Crystal & Symmetry & System & Method & Result & measured \\
\hline
SiSe2 & P6322 & - & HSE & calculated Eg^dir 1.413 eV; harmonic average of the effective mass of holes over crystal directions 0.742 m_0 & - \\
W₃MoO₁₂ & Pmm2, No. 25 & +1% equibiaxial strain in (010) & LAK & calculated Eg^dir 0.846 eV & - \\
LiVRhTl & F4̄3m, No. 216 & - & DFT-LDA & calculated Eg^dir 0.587 eV & - \\
AsCl₃ (butter of arsenic) & R3̄, No. 148 & at a pressure of 2 GPa & DSH & calculated Eg^dir 5.986 eV & - \\
In6WO12 & R-3 & +2.4% biaxial strain in the (10-10) plane, other dimensions held & HSE & calculated Eg^dir 3.412 eV; mean biaxial stress (tension positive) 8.646 GPa & - \\
GeSb₄S₇ & P3̄m1, No. 164 & - & r2SCANh & calculated Eg^dir 0.935 eV & - \\
Ga₂Te₅ (digallium pentatelluride) & Cmc2₁, No. 36 & - & r2SCAN+D3(BJ) & calculated Eg^dir 0.999 eV & Ga2Te5 (I4/m): smallest direct gap = 1.36 eV (film, optical absorption corrected for scattering) \\
C30H12O4 & P-1 & at 4 GPa & DSH & calculated Eg^dir 2.227 eV & C30H12O4 (P-1): optical gap = 2.2 eV (film, UV-vis absorption onset) \\
GeSi₅C₆ & P4̄m2, No. 115 & keeping the SnSi₅C₆ lattice & GFN1-xTB (tight binding) & calculated Eg^dir 2.178 eV & - \\
SrPb₅Se₆ & C2/m, No. 12 & - & HSE & calculated Eg^dir 1.412 eV & - \\
Al₆BAs₇ & R3m, No. 160 & keeping the Al₆BP₇ lattice & r2SCAN+D4 & calculated Eg^dir 0.907 eV & - \\
Pb₃S₂Se & P6₃/mmc, No. 194 & - & DD-r2SCANH & calculated Eg^dir 2.024 eV & - \\
Hf₂RuPdP₂ & I4̄2d, No. 122 & - & evGW0@PBEsol & calculated Eg^dir 0.855 eV & - \\
GaAl₄As₅ & I4̄m2, No. 119 & - & r²SCAN & calculated Eg^dir 1.814 eV & - \\
Pb₃ZnSSe₃ & Amm2, No. 38 & at a pressure of 1 GPa & M11 & calculated Eg^dir 5.137 eV & - \\
CdZnSnO4 & Pmma & -3% uniaxial strain along [001] & optB88-vdW & calculated Eg^dir 0.659 eV & - \\